Computed values

Task: estimate the r2SCAN+D3(BJ) result for B4 N3 P1 in R-3m, rhombohedral (remark: doubtful).
Answer: orientationally averaged effective hole mass (harmonic average) 1.030 mₑ

Task: estimate the revTPSS result for a 2D sheet of 3R-MoSe2 in R3m, rhombohedral (1-layer-thick film).
Answer: electron affinity (EA) 3.81 eV

Q: What does DFT-PBEsol give for phosphorus at the carbon position in C1 N2 Nb3 in P-6m2, hexagonal (1-in-4 replacement) (remark: doubtful: the average over energy may be far from the value at the Fermi level itself, and can even change the other way)?
A: The D(E) averaged from about 0.4 eV below to about 0.4 eV above EF is 0.370 states/eV per atom.

Task: estimate the PET-OMat-S (machine-learned potential) result for zinc at the copper position in Cu2 Na1 in Fd-3m, cubic (1-in-16 replacement).
Answer: substitution energy -0.27 eV

Q: What does PBE+D3(BJ) give for Bi1 S3 Sb3 Se2 Te1 in Cm, monoclinic (remark: doubtful: the gap is so narrow that the bands may be inverted)?
A: The effective mass of electrons is 0.39 mₑ.

Task: estimate the DFT-PBE result for a neutral C interstitial in AgPb in Pm-3m (32-atom cell).
Answer: maximum atomic displacement in the host lattice 0.383 Å

Task: estimate the PET-OMat-S (machine-learned potential) result for Eu1 Mn1 O2 in R-3m, rhombohedral (remark: not the ground state).
Answer: atomic volume 13.9 A^3/atom

Q: What does DFT-PBE give for Ge1 Li2 Se3 in Cc, monoclinic?
A: The average distance from Se to its 4 nearest neighbors is 2.525 Å.

Task: estimate the revPBE result for Hf2 N3 Nb1 in Immm, orthorhombic.
Answer: D(E) averaged from about 0.2 eV below to about 0.2 eV above EF 0.303 states/eV per atom

Q: What does DFT-r2SCAN give for tetragonal CaTiO3?
A: The atomic volume is 11.2 A^3/atom.
In experiments on it, the volume is 11.76 Å³/atom (298 K, diffraction).

Q: What does DFT-PBE give for a neutral Zr interstitial in alpha-Zr in P63/mmc (36-atom cell)?
A: The D(E) averaged from about 0.4 eV below to about 0.4 eV above EF is 1.120 states/eV per atom.

Q: What does DFT-PBE give for the (10-10) wurtzite InSb surface in P63mc, hexagonal (d_slab = 15.9 Å) (remark: doubtful: it includes the strain energy of another functional's geometry)?
A: The specific surface energy is 0.31 J m-2.

Q: What does PET-OMAD-S (machine-learned potential) give for TiMoC in P3m1?
A: The B0 is 209 GPa.

Q: What does HSEsol give for the (1 1 0) zinc blende AlP surface in F-43m, cubic (d_slab = 7.8 Å)?
A: The calculated energy gap is 2.11 eV.
Experimentally, bulk AlP (F-43m) has a band gap of 2.5 eV (0 K).

Q: What does DFT-PBE give for the (11-20) In1 Pd1 Sn1 surface in P3m1, trigonal (d_slab = 3.4 Å) (remark: doubtful)?
A: The D(E) averaged from about 0.2 eV below to about 0.2 eV above EF is 0.630 states/eV per atom.

Q: What does DFT-HSE06 give for α-quartz SiO2?
A: The calculated largest eigenvalue gap in the neighborhood of the Fermi level is 7.691 eV and the calculated HOMO-LUMO energy gap ΔEHL is 7.691 eV.
When it is measured, the band gap is 9.0 eV (quartz, approximate).

Task: estimate the SevenNet-l3i5 (machine-learned potential) result for Au1 Ca3 in Pnma, orthorhombic.
Answer: atomic volume 32.9 A^3/atom
When Au1 Ca3 (Pnma) is measured, the volume is 33.03 Å³/atom (diffraction).

Task: estimate the DFT-PBE result for a neutral vacant tellurium site (site 1 of 3) in ordered Sn0.25Ge0.75Te in Cm, monoclinic (relative to the pure elements, supercell of 24 atoms).
Answer: ΔEf 2.04 eV

Task: estimate the DFT-PBE result for the (11-20) Cu1 Fe1 O1 Se1 surface in P3m1, trigonal (d_slab = 3.5 Å) (remark: not the ground state).
Answer: mean NN distance 2.005 Å, slab thickness between the outermost nuclei 3.038 Å and minimum atomic pair distance r_min 1.841 Å

Q: What does SevenNet-0+D3(BJ) (machine-learned potential) give for Al2 Ga1 Se5 Te1 Tl3 in Cm, monoclinic?
A: The B0 is 24 GPa.

Task: estimate the DFT-PBEsol result for a neutral Au-on-Pt antisite in PtAu in R-3m (32-atom cell, Au-rich).
Answer: ΔEf 0.09 eV

Task: estimate the HSE06@PBE result for the (0 1 0) O4 P1 Sb1 surface in P21/m, monoclinic (d_slab = 18.2 Å) (remark: doubtful).
Answer: electron affinity (EA) 2.65 eV

Q: What does HSE06@PBE give for the (10-11) α-Ga2O3 surface in R-3c, rhombohedral (d_slab = 4.1 Å)?
A: The calculated energy gap is 3.99 eV.
When bulk Ga2O3 (α, corundum, R-3c) is measured, the band gap is 5.1 eV.

Q: What does revPBE give for the (11-20) Al2 N1 P1 surface in P3m1, trigonal (d_slab = 5.2 Å)?
A: The calculated direct band gap is 1.713 eV.